DFT results

Q: What does SevenNet-0 (machine-learned potential) give for Na$_{2}$Cu$_{4}$S$_{3}$ (C2/m)?
A: The ΔE$_{f}$ is -0.52 eV per atom.

Task: estimate the PBEsol result for Hf$_{5}$CN$_{4}$ (R$\bar{3}$m) (under biaxial strain of -1.5% in the (0001) plane).
Answer: calculated band gap E$_{g}$ 0.00 eV

Q: What does PBEsol give for ScGaAl$_{2}$O$_{6}$ (R3) (remark: doubtful)?
A: The reciprocal of the direction-averaged inverse hole effective mass is 1.121 m_0.

Task: estimate the PBEsol result for HfMo (P-6m2) (on the lattice of HfV).
Answer: D(E) averaged from about 0.2 eV below to about 0.2 eV above E$_{F}$ 1.261 states/eV per atom and Fermi velocity averaged over the Fermi surface 3.403 10⁵ m/s

Q: What does PBEsol give for ordered Cd$_{0.5}$Zn$_{0.5}$WO$_{3}$ (R3)?
A: The theoretical density is 9.114 g/cm3, the average nearest-neighbour interatomic distance is 2.024 Å, the unit-cell edge length a is 4.944 Å, the unit cell dimension c is 16.57 Å and the avg. NN distance at the W site (6 neighbors) is 2.031 Å.

Q: What does MACE-MPA-0 (machine-learned potential) give for MoMnNi$_{2}$ (Pmmm) (remark: not the ground state)?
A: The G$_{H}$ is 87.31 GPa, the VRH Young's modulus is 224.1 GPa, the highest Γ-point phonon frequency of the simulation cell is 238.7 cm^-1, the Poisson's ratio (Hill) is 0.283, the longitudinal acoustic velocity (polycrystalline average) is 5.682 km/s and the aggregate shear-wave velocity V$_{S}$ is 3.125 km/s.

Q: What does PBE give for ScIrSi$_{3}$ (I4mm)?
A: The cell volume per atom is 16.5 Å³ per atom.

Task: estimate the HSE06 result for ordered Sn$_{0.5}$Si$_{0.5}$O$_{2}$ (P6$_{3}$).
Answer: calculated band gap E$_{g}$ 4.77 eV

Task: estimate the PBEsol result for Hf$_{2}$ZrNbO$_{8}$ (Pmm2) (under biaxial strain of -0.8% in the (001) plane).
Answer: unit-cell edge length a 3.533 Å, b 7.064 Å, unit cell dimension c 5.122 Å, theoretical density 8.691 g/cm3, average nearest-neighbour interatomic distance 2.049 Å and distance from niobium to the closest atom in its first coordination shell 2.019 Å

Task: estimate the PBEsol result for In2VPO8 (Amm2) (+3.6% biaxial strain in the (001) plane).
Answer: cell volume per atom 13.4 Å³ per atom

Q: What does PBE give for InGa2AlP4 (Pm) (+0.5% biaxial strain in the (010) plane)?
A: The maximum distance from Al to its first-shell neighbors is 2.442 Å and the strain perpendicular to the (010) plane is -0.281 %.

Task: estimate the PBEsol result for CdZnTe2 (Cm) (+3% biaxial strain in the (001) plane).
Answer: m$_{e}$* 0.07 m_0

Q: What does PBEsol give for RuW7 (Im-3m) (-1.6% uniaxial strain along [111])?
A: The D(E) averaged from about 0.2 eV below to about 0.2 eV above E$_{F}$ is 0.689 states/eV per atom, the strain energy E$_{s}$ is 4.980 meV per atom and the tension-positive uniaxial stress is -6.814 GPa.

Q: What does PBE give for Na$_{4}$CoSn$_{2}$ (C2/m)?
A: The cell volume per atom is 26.2 Å³ per atom.

Task: estimate the PBEsol result for LaScGe (I4/mmm).
Answer: D(E) averaged from about 0.2 eV below to about 0.2 eV above E$_{F}$ 1.272 states/eV per atom

Task: estimate the PBEsol result for Li$_{2}$AgCl$_{3}$ (Immm) (under biaxial strain of +1.6% in the (100) plane).
Answer: strain energy E$_{s}$ 1.767 meV per atom and average in-plane stress (σ$_{xx}$ + σ$_{yy}$)/2 (tensile > 0) 1.067 GPa

Task: estimate the HSE06 result for a sheet of Mn$_{2}$AsPS$_{6}$ (under an in-plane biaxial strain of +6%).
Answer: net magnetization 0.80 Bohr magnetons per atom

Q: What does SCAN give for Co$_{2}$SiO$_{4}$ (Fd$\bar{3}$m) (FM state)?
A: The D(E) averaged from about 0.4 eV below to about 0.4 eV above E$_{F}$ is 0.569 states/eV per atom, the spin polarization near the Fermi level is -99.28 % and the largest single-site spin moment (m$_{max}$) is 2.687 μ_B.
In experiments on Co2SiO4 (olivine, Pnma), the ordered moment is 3.86 μB (single crystal, for Co, 2.5 K, Co1 site (0,0,0), total moment, single-crystal neutron diffraction).

Task: estimate the r2SCAN result for w-AlN.
Answer: cell volume per atom 10.4 Å³ per atom
When AlN (P63mc) is measured, the volume is 10.43 Å³/atom (diffraction).

Task: estimate the PBEsol result for Fe$_{3}$AlGe (Pm$\bar{3}$m) (remark: doubtful).
Answer: D(E) averaged from about 0.2 eV below to about 0.2 eV above E$_{F}$ 1.076 states/eV per atom

Q: What does r2SCAN+D3(BJ)-ATM give for MgZnHgTe$_{3}$ (C222$_{1}$)?
A: The calculated band gap E$_{g}$ is 1.38 eV.

Task: estimate the PBEsol result for Cu$_{2}$In$_{2}$SnSb (P$\bar{4}$m2) (under biaxial strain of +4.5% in the (001) plane).
Answer: calculated band gap E$_{g}$ 0.00 eV

Q: What does PBEsol give for In$_{2}$CO (P4/mmm)?
A: The Fermi velocity averaged over the Fermi surface is 7.986 10⁵ m/s.

Q: What does LDA give for ordered Zr$_{1.5}$Ti$_{1.5}$InC (P4mm)?
A: The D(E) averaged from about 0.2 eV below to about 0.2 eV above E$_{F}$ is 0.632 states/eV per atom and the total energy with respect to the P$\bar{4}$m2-ordered phase is 5.793 meV per atom.